Computed values

brucite MgH2O2 in P-3m1; r2SCAN+rVV10; mean atomic volume: 8 Å3/atom [experimental value: volume = 8.15 Å³/atom (diffraction)]
cubic cadmium fluoride; DFT (LDA); mean atomic volume: 12 Å3/atom [experimental value: volume = 13.03 Å³/atom (diffraction)]
zinc-blende BP in F-43m, +1.12% shear strain between [110] and [001]; GFN1-xTB (tight binding) (remark: doubtful); electron band mass: 0.52 m_0 [experimental value: unstrained BP (zincblende, F-43m): electron mass = 0.67 m_e (300 K)]
Ta3VC2 in P3m1; RPBE; mean density of states in a window of roughly ±0.2 eV centred on EF: 0.326 states/eV per atom
B2 LuMg in Pm-3m, cubic; DFT-PBEsol; calculated band gap: 0.0 eV
rocksaline MgMoN2, (0001) in-plane biaxial strain of +2%; DFT-PBEsol; mean atomic volume: 10 Å3/atom [experimental value: unstrained MgMoN2 (P63/mmc): volume = 9.68 Å³/atom (298 K, diffraction)]
ScYN2 in R3m, on the lattice of ScInN2; DFT (LDA); calculated band gap: 2.1 eV
trigonal AgIn in P3m1, trigonal; BLYP; mean atomic volume: 25 Å3/atom
bcc tantalum, (001) in-plane biaxial strain of +2%; DFT-PBE; mean atomic volume: 19 Å3/atom [experimental value: unstrained Ta (Im-3m): volume = 18.06 Å³/atom (diffraction)]
cubic ordered RbI0.25Cl0.75 in Pm-3m, cubic; PET-OMAD-S (machine-learned potential); polycrystalline shear wave velocity: 1.555 km/s; θD from the mean sound velocity: 151.8 K
chalcopyrite silver gallium selenide; DFT-PBEsol; VRH shear modulus G: 18.55 GPa; Hill-averaged Young's modulus: 50.50 GPa; C11: 79.06 GPa; C12: 53.81 GPa; C13: 52.12 GPa [experimental value: C11 = 80.1 GPa (inelastic neutron scattering), C12 = 51.6 GPa (inelastic neutron scattering), C13 = 52.6 GPa (inelastic neutron scattering)]
tetragonal LiBSiO4 in I-4, tetragonal, (001) in-plane biaxial strain of +0.8%; HSE06@PBE; calculated band gap: 8.4 eV
rhombohedral ordered Sc0.5Ga0.5N in R-3m, rhombohedral, (0001) in-plane biaxial strain of +0.5%; DFT-PBE; mean atomic volume: 11 Å3/atom
Cs2ClF in P4/mmm; DFT (LDA); calculated band gap: 4.6 eV
fluorite-type cobalt disilicide, +1.5% [001] uniaxial strain, lateral dimensions fixed; DFT-r2SCAN; ρλ perpendicular to the c-axis: 9.610 10⁻¹⁶ Ω m²; ρ × λ parallel to the c axis: 9.292 10⁻¹⁶ Ω m²; strain energy Es: 2.230 meV atom⁻¹; uniaxial stress (tension positive): 3.762 GPa
L12 LaPd3 in Pm-3m; DFT-PBEsol; Fermi velocity averaged over the Fermi surface: 7.282 10⁵ m/s; ħω_p (directional average): 4.583 eV; directionally averaged resistivity–mean free path product: 18.62 10⁻¹⁶ Ω m²